Calculated properties

crystal & space group & system & theory & remark & computed energy gap [eV] & experimental value \\
\hline
alpha-germanium monosulfide & - & - & PBE0@PBE & - & 2.26 & band gap = 1.6 eV \\
defect chalcopyrite HgAl$_{2}$Te$_{4}$ & - & - & HSE06@PBE & - & 1.81 & - \\
GeBi$_{2}$Te$_{4}$ & R3m, #160 & - & LDA & - & 0.32 & GeBi2Te4 (R-3m): band gap = 0.2 eV (0 K) \\
La$_{2}$ScAlO$_{6}$ & P4/mmm, #123 & at 10 GPa & HSE03 & - & 4.17 & - \\
Mg$_{2}$GeSiO$_{6}$ & R3, #146 & - & HSE03 & - & 6.34 & - \\
Ga$_{2}$AlN$_{3}$ & P3m1, #156 & (0001) plane strained biaxially by +4.5%, remaining dimensions unchanged & HSE06@PBE & - & 2.85 & Ga2AlN3 (alloy, P63mc): band gap = 4.09 eV (film, photoluminescence peak) \\
Cu$_{2}$InAlO$_{4}$ & C2/m, #12 & - & r²SCAN+rVV10 & - & 1.25 & - \\
V2C & P-3m1 & - & PBEsol & - & 0.00 & VC0.5 (alloy, orthorhombic, Pbcn): band gap = 0 eV (a metal, no gap) \\
GeSc2Se2Te2 & Imm2 & - & PBEsol0 & doubtful: the step to a band edge, which was taken from another method's bands, may not hold here & 1.28 & - \\
InGaN$_{2}$ & P3m1, #156 & at 9 GPa & GW (G0W0 from LDA) & - & 1.26 & In0.5Ga0.5N (alloy, wurtzite, P63mc): band gap = 1.75 eV (film, 295 K, optical absorption) \\
HgZn$_{3}$S$_{2}$Se$_{2}$ & Amm2, #38 & +1% (010) biaxial strain & PBE0@PBE & - & 2.47 & - \\
SbVS4 & P-6m2 & on the lattice of SbNbS4 & HSE06 & - & 0.00 & - \\